Computed values

[r²SCAN] rhombohedral TiSiC2 (#160), -1% isotropic strain within the (0001) plane (remark: without LO-TO splitting): maximum zone-center phonon frequency (no LO-TO splitting) = 775 cm⁻¹
[r²SCAN] defect chalcopyrite ZnIn2Se4, +0.75% isotropic strain within the (001) plane (remark: without LO-TO splitting): maximum zone-center phonon frequency (no LO-TO splitting) = 212 cm⁻¹
[MACE-MPA-0 (machine-learned potential)] HfTiSe4 (P-4m2) (remark: without LO-TO splitting): maximum zone-center phonon frequency (no LO-TO splitting) = 217 cm⁻¹
[PBE] monoclinic SnSi2O6 (#5) (remark: without LO-TO splitting): maximum zone-center phonon frequency (no LO-TO splitting) = 1057 cm⁻¹
[WC] dhcp Al (remark: without LO-TO splitting): maximum zone-center phonon frequency (no LO-TO splitting) = 326 cm⁻¹
[MACE-MPA-0 (machine-learned potential)] PdTe2, 2D slab, in-plane strain: +1%, biaxial (remark: without LO-TO splitting): maximum zone-center phonon frequency (no LO-TO splitting) = 205 cm⁻¹
[PET-OMat-S (machine-learned potential)] rhombohedral Y2Ag5Al (#166) (remark: without LO-TO splitting): maximum zone-center phonon frequency (no LO-TO splitting) = 176 cm⁻¹
[LDA] trigonal In3P2As (#156), -0.75% isotropic strain within the (0001) plane (remark: without LO-TO splitting): maximum zone-center phonon frequency (no LO-TO splitting) = 331 cm⁻¹
[LDA] Ni3GaBi (P-6m2) (remark: without LO-TO splitting): maximum zone-center phonon frequency (no LO-TO splitting) = 286 cm⁻¹
[PET-OMAD-S (machine-learned potential)] tetragonal perovskite BaTiO3, -0.75% isotropic strain within the (001) plane (remark: without LO-TO splitting): maximum zone-center phonon frequency (no LO-TO splitting) = 535 cm⁻¹ [expt.: unstrained BaTiO3 (P4mm): highest zone-centre phonon 515 cm⁻¹ (single crystal, Raman)]
[PBEsol] chalcopyrite CuGaSe2 (I-42d), -1.6% biaxial strain in the (001) plane (remark: without LO-TO splitting): maximum zone-center phonon frequency (no LO-TO splitting) = 250 cm⁻¹ [expt.: unstrained CuGaSe2 (I-42d): highest zone-centre phonon 257 cm⁻¹ (polarised infrared reflectivity)]
[PBEsol] alpha-Ga, -1% isotropic strain within the (100) plane (remark: doubtful: the k-mesh, or the interpolation on it, may be too coarse; without LO-TO splitting): maximum zone-center phonon frequency (no LO-TO splitting) = 242 cm⁻¹ [expt.: unstrained Ga (Cmce): highest zone-centre phonon 246 cm⁻¹ (Raman scattering)]
[PBEsol] trigonal Al3P2As (#156), -1.6% isotropic strain within the (0001) plane (remark: without LO-TO splitting): maximum zone-center phonon frequency (no LO-TO splitting) = 442 cm⁻¹
[MACE-MPA-0 (machine-learned potential)] Pb2HfTiO6 (P4/mmm) (remark: without LO-TO splitting): maximum zone-center phonon frequency (no LO-TO splitting) = 718 cm⁻¹
[PBEsol] cubic ZrV2 (#227), in the ZrFe2 lattice (remark: without LO-TO splitting): maximum zone-center phonon frequency (no LO-TO splitting) = 366 cm⁻¹
[r²SCAN] zinc-blende GaSb (F-43m) (remark: without LO-TO splitting): maximum zone-center phonon frequency (no LO-TO splitting) = 221 cm⁻¹ [expt.: highest zone-centre phonon 226 cm⁻¹ (by Raman scattering, on a bulk sample)]
[PBEsol] trigonal GaBP2 (#156) (remark: without LO-TO splitting): maximum zone-center phonon frequency (no LO-TO splitting) = 727 cm⁻¹
[PBEsol] trigonal ordered Sc0.25Ga0.25Al0.5N (#156) (remark: without LO-TO splitting): maximum zone-center phonon frequency (no LO-TO splitting) = 770 cm⁻¹
[PET-MAD-S 1.6 (machine-learned potential)] tetragonal Ga2S2Te (#139) (remark: without LO-TO splitting): maximum zone-center phonon frequency (no LO-TO splitting) = 248 cm⁻¹
[PBE] L12 LuGa3, +4.5% axial strain along [111] at fixed cross-section (remark: without LO-TO splitting): maximum zone-center phonon frequency (no LO-TO splitting) = 168 cm⁻¹
[PBE] monoclinic Li4H3O3I (#11), in the Li4H3O3Br lattice (remark: without LO-TO splitting): maximum zone-center phonon frequency (no LO-TO splitting) = 3658 cm⁻¹
[EAM (force field)] beta-Ti3Au (Pm-3n), +0.8% biaxial strain in the (001) plane (remark: without LO-TO splitting): maximum zone-center phonon frequency (no LO-TO splitting) = 376 cm⁻¹
[EAM (force field)] rhombohedral AlCu (#166) (remark: doubtful: it relaxed to a cell whose proportions differ from the given one's by over 8%; without LO-TO splitting): maximum zone-center phonon frequency (no LO-TO splitting) = 279 cm⁻¹
[PET-OMat-S (machine-learned potential)] SrSi2-type BaSi2 (remark: without LO-TO splitting): maximum zone-center phonon frequency (no LO-TO splitting) = 330 cm⁻¹ [expt.: BaSi2 (orthorhombic, Pnma): highest zone-centre phonon 486 cm⁻¹ (film, Raman microscopy)]
[LDA] 3R graphite (C), (0001) plane strained biaxially by +2%, remaining dimensions unchanged (remark: without LO-TO splitting): maximum zone-center phonon frequency (no LO-TO splitting) = 1481 cm⁻¹ [expt.: unstrained C (diamond, Fd-3m): highest zone-centre phonon 1332 cm⁻¹ (single crystal, Raman)]
[r²SCAN] trigonal PbSiGe2 (#156) (remark: without LO-TO splitting): maximum zone-center phonon frequency (no LO-TO splitting) = 371 cm⁻¹
[PBE] tetragonal Zn2AsH (#123) (remark: without LO-TO splitting): maximum zone-center phonon frequency (no LO-TO splitting) = 559 cm⁻¹
[r²SCAN] tetragonal KCdSb (#129), -3% isotropic strain within the (001) plane (remark: without LO-TO splitting): maximum zone-center phonon frequency (no LO-TO splitting) = 155 cm⁻¹
[EAM (force field)] alpha-Zr (P63/mmc), +0.5% uniaxial strain along [0001] (remark: without LO-TO splitting): maximum zone-center phonon frequency (no LO-TO splitting) = 181 cm⁻¹
[LDA] TeSe (P3221), +1.6% biaxial strain in the (0001) plane, other dimensions held (remark: without LO-TO splitting): maximum zone-center phonon frequency (no LO-TO splitting) = 172 cm⁻¹
[PBEsol] hexagonal LaZn2 (#191) (remark: without LO-TO splitting): maximum zone-center phonon frequency (no LO-TO splitting) = 168 cm⁻¹
[PET-OMAD-S (machine-learned potential)] tetragonal InBSb2 (#115), -1% isotropic strain within the (001) plane (remark: without LO-TO splitting): maximum zone-center phonon frequency (no LO-TO splitting) = 496 cm⁻¹